Simulation summary

Formula & Symmetry & System & Theory & Remark & Result & experimental value \\
\hline
(10$\bar{1}$3) KBaAu$_4$ surface & P6/mmm & - & r²SCAN & - & surface energy γ 0.46 J m-2 & - \\
CaY$_3$CO$_3$ & Pm$\bar{3}$m & - & r²SCAN & - & magnetic moment per atom 0.00 μ_B/atom & - \\
CuZn$_{10}$Mn$_{13}$Te$_{24}$ & C222 & - & r2SCAN+rVV10 & - & maximum magnetic moment on an individual atom 4.34 μ_B; magnetization 0.12 T; magnitude of the spin polarisation P at the Fermi energy 100 %; magnetic energy difference ΔE = E$_{other}$ − E$_{FM}$ (lowest-energy other order) -50 meV per magnetic atom & - \\
wolframite indium orthotantalate & P2/c & - & Boltzmann equation in r2SCAN & - & ratio of coherence conductivity κ$_c$ to total lattice thermal conductivity κ$_L$ at 300 K (BTE with the r2SCAN functional) 2.60 %; max-to-min anisotropy ratio of the phonon thermal conductivity at 300 K from r²SCAN BTE calculations 1.68; lattice thermal conductivity along the least conductive direction at 300 K (r2SCAN) 9.50 W/m-K; average phonon broadening relative to mode frequency at 300 K from the BTE with the r2SCAN functional 1.42 %; lattice thermal conductivity (κ$_{xx}$ + κ$_{yy}$ + κ$_{zz}$)/3 at 300 K (r2SCAN, BTE) 12.76 W/m-K & - \\
Ni2TeS3 & P4332 & - & r2SCAN+rVV10 & - & magnetic moment per atom 0.00 μ_B/atom & - \\
NpWO6 & I4/m & - & HSE06, on the structure from r2SCAN+U & - & ε$_∞$ 6.04 & - \\
Cu2Sb-type MnAlGe & P4/nmm & - & r²SCAN & - & magnetic moment per atom 0.80 μ_B/atom & net moment = 0.567 μB/atom (extrapolated to 0 K, by magnetisation measurements, on a single crystal) \\
GeSiO$_4$ & I$\bar{4}$ & - & HSE & - & calculated band gap 6.78 eV & - \\
Cs$_4$BaSr$_3$As$_4$O$_{12}$ & R3 & - & r²SCAN & - & ΔE$_f$ -2.16 eV/atom & - \\
CsRhTe$_2$ & P6$_3$/mmc & - & r2SCAN+rVV10 & - & volumetric mass density 6.72 g/cm³; E$_{compound}$ − E$_{competing}$ phases 30 meV atom⁻¹; atomization energy per atom 3.63 eV/atom & - \\
HfB2O5 & P1 & - & HSE & - & calculated band gap 6.40 eV & - \\
thortveitite-type indium pyrosilicate & - & - & a calculation of effective masses (r2SCAN on HSE06's structure, without spin-orbit coupling) & - & splitting between the top two valence bands at the VBM 0.40 eV & - \\
ZnIn$_2$GeN$_4$ & I$\bar{4}$2m & temperature: 300, grain: 20 & Boltzmann equation in PET-MAD, on a structure that the potential relaxed and DFT didn't & - & κ$_C$/(κ$_P$ + κ$_C$) at 300 K (phonon BTE, ML potential) 0.29 %; proportion of heat-carrying phonon scattering due to 4-phonon interactions at 300 K (Peierls-Boltzmann equation, machine-learning force field) 4.5 %; MFP below which phonons contribute 50% of κ$_{lat}$ at 300 K (ML potential, BTE) 226.9 nm; a-axis lattice thermal conductivity at 300 K (BTE, machine-learned potential) 42.65 W/m-K; lattice thermal conductivity κ$_b$ at 300 K from BTE calculations with an ML potential 42.65 W/m-K; c-axis lattice thermal conductivity at 300 K from the Boltzmann transport equation with a machine-learned potential 43.97 W/m-K & - \\
CaFe3Ti4O12 & R3 & - & HSE & the magnetic order is undecided & maximum magnetic moment on an individual atom 3.45 μ_B; magnetization 0.68 T; magnetic energy difference ΔE = E$_{other}$ − E$_{FM}$ (lowest-energy other order) 0.0 meV per magnetic atom & CaFe3Ti4O12 (Im-3): ordered moment = 3.78 μB (for Fe, 1.5 K, neutron powder diffraction) \\
PtSnSe$_4$ & P2/c & - & HSE06+D3 & - & ΔE$_f$ -0.47 eV/atom & - \\
orthorhombic perovskite strontium zirconium oxide & Pnma & - & r2SCAN, quasi-harmonic to first order & - & mean linear thermal expansion coefficient at 300 K from r2SCAN 8.0 10⁻⁶/K; mean α$_L$ (r²SCAN, 300–1000 K) 9.1 10⁻⁶/K; r2SCAN Grüneisen parameter γ at 300 K 1.55; r2SCAN thermal pressure coefficient at 300 K 3.78 MPa/K; α$_a$ (300 K, r2SCAN) 1.2 10⁻⁶/K; α$_b$ (300 K, r2SCAN) 11.1 10⁻⁶/K & linear thermal expansion coefficient = 9.64 10⁻⁶/K (298 to 1273 K) \\